Simulation summary

Task: estimate the PBE result for Al$_{4}$C$_{2}$Ge (R3m) (at a pressure of 3 GPa).
Answer: volume 14.2 Å³/atom

Q: What does r2SCAN give for InAl$_{2}$GaO$_{6}$ (R3) (+3% (0001) biaxial strain) (remark: doubtful)?
A: The hole mass (harmonic mean over directions) is 2.848 m_e.

Q: What does PBEsol give for Au$_{2}$In$_{6}$Bi (P$\bar{3}$m1)?
A: The formation energy is -0.13 eV/atom.

Q: What does PBE+D3(BJ) give for InAg$_{7}$O$_{4}$ (P2/m) (remark: doubtful: the gap is so narrow that the bands may be inverted)?
A: The mean electron effective mass is 0.64 m_e.

Q: What does PBE give for a 2D slab of B$_{2}$PN?
A: The calculated smallest direct gap is 1.845 eV.

Measurements on Si3N4 (amorphous) find an electron mass of 0.5 m_e (film, approximate value).
Task: estimate the revPBE result for spinel Si$_{3}$N$_{4}$.
Answer: mean electron effective mass 0.38 m_e

Task: estimate the rigid-ion Morse (force field) result for MgZn$_{2}$O$_{3}$ (Cmc2$_{1}$) (-2% (010) biaxial strain).
Answer: volume 11.6 Å³/atom

Q: What does EAM (force field) give for WMo (Cmme)?
A: The volume is 15.8 Å³/atom.

Q: What does rev-vdW-DF2 give for ScAlO3 (R3m) (+1% uniaxial strain along [11-20]) (remark: doubtful)?
A: The mean electron effective mass is 1.64 m_e.

Q: What does revTPSS give for CdSn$_{2}$ZnO$_{4}$ (P4mm) (at a pressure of 6 GPa)?
A: The calculated band gap is 0.42 eV.

Task: estimate the PBEsol result for Hf3TiB4 (Cmmm) (at 6 GPa).
Answer: longest distance from Hf to its first shell of neighbours 2.408 Å and change in volume -3.072 %

In experiments on unstrained Co3Sn2S2 (rhombohedral shandite, R-3m), the ordered moment is 0.3 μB (for Co, earlier transport measurements as cited).
Task: estimate the optB88-vdW result for shandite-type Co$_{3}$Sn$_{2}$S$_{2}$ (+4.5% (10$\bar{1}$0) biaxial strain).
Answer: largest spin moment on one atom 0.412 μB

Task: estimate the PBEsol result for TiF3 (Pm-3m).
Answer: density of states within about 0.4 eV of the Fermi level 0.516 states/eV per atom, spin polarisation near the Fermi level 91.26 %, highest zone-centre vibration of the computed cell 524.7 cm⁻¹ and largest spin moment on one atom 0.822 μB

Task: estimate the MS2 result for CdCoO$_{2}$ (Pmmm).
Answer: net magnetic moment 0.00 μB/atom

Q: What does PBEsol give for Ca$_{3}$La$_{3}$Sn$_{2}$ (Pmmm) (-1.5% (001) biaxial strain)?
A: The longest distance from La to its first shell of neighbours is 3.586 Å and the strain normal to the (001) plane is 0.967 %.

In the lab, unstrained K2Si2O5 (phase not stated) shows a density of 2.5 g/cm³.
Q: What does PBEsol give for K$_{2}$Si$_{2}$O$_{5}$ (I4$_{1}$/a) (+1% (110) biaxial strain)?
A: The lattice constant c is 7.767 Å, the density is 2.399 g/cm³, the mean distance to the nearest neighbour is 1.827 Å, the shortest distance from K to its first shell of neighbours is 2.575 Å, the longest distance from K to its first shell of neighbours is 2.635 Å and the strain normal to the (110) plane is -1.208 %.

Task: estimate the HSE06 result for NaSr$_{2}$SiI (P4mm) (ε_[001] = -2%, uniaxial).
Answer: calculated smallest direct gap 0.327 eV

Q: What does AM05 give for BiSb (P2/c) (+1% (001) biaxial strain)?
A: The volume is 34.1 Å³/atom.

Experimentally, unstrained NaCl (NaCl structure, Fm-3m) has a band gap of 8.6 eV.
Task: estimate the GW (G0W0@LDA) result for NaCl (Fm$\bar{3}$m) (lattice fixed to that of NaBr).
Answer: calculated smallest direct gap 7.477 eV

Task: estimate the PBEsol result for TiTa2 (P-3m1) (remark: without LO-TO splitting).
Answer: highest zone-center phonon frequency 159 cm-1

Task: estimate the PET-OMat-S (machine-learned potential) result for FePtPd$_{2}$ (Fm$\bar{3}$m) (at a pressure of 2 GPa).
Answer: volume 14.8 Å³/atom

Task: estimate the PBE result for SrPbHf2O6 (Pmm2) (remark: doubtful).
Answer: hole mass (harmonic mean over directions) 1.768 m_e

Q: What does rVV10 give for PbSnO$_{2}$ (P4mm) (remark: without LO-TO splitting)?
A: The highest zone-center phonon frequency is 413 cm-1.

Q: What does r2SCAN give for TaMoSn$_{2}$S$_{8}$ (Pmm2) (+1% (010) biaxial strain)?
A: The density of states within about 0.4 eV of the Fermi level is 0.331 states/eV per atom.